{"compound": "Ti₂TaCu", "space_group": "P4/mmm", "method": "PET-OMat-S (machine-learned potential)", "ΔEf [eV atom⁻¹]": -0.01}
{"compound": "Zr₄InC₂S", "space_group": "P-6m2", "method": "GGA-PBEsol", "resistivity ρ at 300 K [uOhm cm]": 22.3}
{"compound": "Co₈Sn", "space_group": "I4/mmm", "method": "SOGGA", "ΔEf [eV atom⁻¹]": 0.01}
{"compound": "Ta₄Cu", "space_group": "Fmmm", "method": "r²SCAN", "remark": "without LO-TO splitting", "highest-frequency Γ mode without LO–TO splitting [cm^-1]": 209}
{"compound": "CoC2N2SeS", "space_group": "Cm", "method": "r²SCAN", "magnetization M [Bohr magnetons per atom]": 0.43}
{"compound": "Hf₄LiCu", "space_group": "Cmmm", "method": "DFT-LDA", "electronic density of states near the Fermi level (within about 0.2 eV) [states/eV per atom]": 0.576}
{"compound": "RuAl₂", "space_group": "Fddd", "system": "-0.75% [010] uniaxial strain", "method": "mBEEF", "strain-induced change in total energy [meV atom⁻¹]": 0.891, "σ (uniaxial, tension positive) [GPa]": -2.497}
{"compound": "In₃P₂As", "space_group": "C222", "method": "r²SCAN", "calculated bandgap [eV]": 0.69}
{"compound": "ScIrCoAl", "space_group": "F-43m", "method": "PET-OMat-S (machine-learned potential)", "ΔEf [eV atom⁻¹]": -0.76}
{"compound": "NbV₄Ge", "space_group": "Cmmm", "method": "PET-MAD-S 1.6 (machine-learned potential)", "shear modulus (VRH average) [GPa]": 52.16, "E_Hill [GPa]": 142.6, "max. Γ phonon freq. (computed cell) [cm^-1]": 294.7, "energy of mixing ΔE_mix (reference states: V₅Ge and Nb₅Ge, both in space group Cmmm) [meV atom⁻¹]": 57.71, "Hill-averaged Poisson ratio": 0.367, "longitudinal wave velocity of the polycrystalline aggregate [km/s]": 5.909}
{"compound": "MgZn2SSe2", "space_group": "I-4m2", "method": "PBEsol on HSE06 bands + SOC", "orientation-averaged electron mobility at 300 K [cm²/Vs]": 419.3, "electron mobility (⊥ c, 300 K) [cm²/Vs]": 412.9, "μn (∥ c, T = 300 K) [cm²/Vs]": 432.0, "orientation-averaged mobility of holes at 300 K [cm²/Vs]": 35.26, "μh,ab (300 K) [cm²/Vs]": 37.31, "c-axis μp at 300 K [cm²/Vs]": 31.15}
{"compound": "SnBi₂Te₄", "space_group": "R-3m", "method": "rVV10", "mean atomic volume [Å³/atom]": 35.5}
{"compound": "SrAgZn₂Si₂", "space_group": "P-3m1", "method": "HSE", "mean atomic volume [Å³/atom]": 19.7}
{"compound": "L12 TiPd3", "space_group": "Pm-3m", "system": "-1% biaxial strain in the (001) plane", "method": "HSE", "mean atomic volume [Å³/atom]": 14.5, "lab value": "unstrained TiPd3 (Pm-3m): volume = 13.94 Å³/atom (diffraction)"}
{"compound": "GaSc2AlN4", "space_group": "Pmmm", "method": "r²SCAN", "calculated min. direct gap [eV]": 1.249}
{"compound": "Se₂PtS₆", "space_group": "C2/m", "method": "rVV10", "mean atomic volume [Å³/atom]": 21.6}